DFT-PBEsol gives ordered Cd0.75Zn0.25Te0.5Se0.5 (Pm) (P1 order with 58% unlike pairs) an effective mass of electrons of 0.05 mₑ.
DFT-r2SCAN gives Y2ScZn6Al6 (Fmmm) an average volume per atom of 18 Å³ per atom.
MS1 predicts that La2Y3ScSe9 (P3m1) has a hole effective mass (harmonic mean over directions) of 0.455 mₑ.
MACE-MPA-0 (machine-learned potential) gives Ru3Ir2Co2 (R-3m) an average volume per atom of 13 Å³ per atom.
DFT-HSE06 gives Tl3AgH4 (Imm2) an effective mass of electrons of 0.31 mₑ.
PET-OMAD-S+D3(BJ) (machine-learned potential) gives Bi2Te3 (P-3m1) (+2% biaxial strain in the (0001) plane, other dimensions held) a strain energy Es of 5.869 meV/atom and a mean in-plane normal stress in the tension-positive convention of 1.337 GPa.
SG4 predicts that CdSn3Zn2O6 (Cmm2) has a DOS within ~0.4 eV of EF of 0.148 states/eV per atom.
DFT-PBEsol gives Ir3Fe (P63/mmc) (remark: not the ground state) an average volume per atom of 13 Å³ per atom.
mTASK gives CaPdZnGa2 (I-4m2) (at 2.5 GPa) a DOS within ~0.2 eV of EF of 0.382 states/eV per atom.
PET-MAD-S 1.6 (machine-learned potential) gives Sr3WO6 (Fm-3m) (remark: without LO-TO splitting) a highest-frequency Γ mode without LO–TO splitting of 885 cm^-1.
r2SCAN+D3(BJ) gives SnPt2S2Se4 (P3m1) a lattice constant a of 3.700 Å, a unit-cell edge length c of 16.56 Å, a density of 7.518 g cm⁻³, a mean nearest-neighbour distance of 2.526 Å, a minimum distance from Sn to its nearest neighbors of 2.590 Å and a longest Sn–X distance (X = first-shell neighbor) of 2.674 Å.
r2SCANh gives Pb3STeSe (C2/m) (+1.2% biaxial strain in the (100) plane) an average volume per atom of 30 Å³ per atom.
Experimentally, unstrained TaCo2 (Fd-3m) has a volume of 12.59 Å³/atom (diffraction). EAM (force field) predicts that C14 TaCo2 (P63/mmc) (+1.2% biaxial strain in the (10-10) plane) has an average volume per atom of 13 Å³ per atom.
DFT-r2SCAN predicts that ZrAuSb (Pnma) has an average volume per atom of 22 Å³ per atom.
SOGGA11 predicts that La4CoBiSb (Amm2) (+1.5% uniaxial strain along [100]) has a DOS within ~0.2 eV of EF of 0.704 states/eV per atom.
DFT-PBEsol predicts that ordered In0.2Al0.8P0.2As0.8 (R3m) has an average volume per atom of 23 Å³ per atom.